| Crystal | Symmetry | Case | Functional | V/N [Å^3/atom] | measured |
|---|---|---|---|---|---|
| C<sub>3</sub>H<sub>6</sub>NSb | C2/c | 1 GPa | r2SCAN+D3(BJ) | 10.8 | C3H6NSb (C2/c) at ambient pressure: volume = 12.48 Å³/atom (173 K, diffraction) |
| Sc<sub>2</sub>AuIn | P4/mmm | - | GGA-PBEsol | 20.4 | - |
| ZnBi | Pmma | - | rev-vdW-DF2 | 23.5 | ZnBi (P63mc): volume = 33.44 Å³/atom (diffraction) |
| PtAuPb<sub>2</sub> | P-3m1 | - | SCAN+rVV10 | 23.1 | - |
| MgIr<sub>2</sub>Ga<sub>2</sub> | P4/mbm | 3 GPa | DFT-LDA | 14.5 | - |
| BaMg4GeSi2 | P4/mmm | - | r²SCAN | 22.9 | - |
| In3AlP2Sb2 | P-4m2 | - | MACE-MPA-0 (machine-learned potential) | 29.0 | - |
| FeIrMnGa | F-43m | - | TM | 13.0 | - |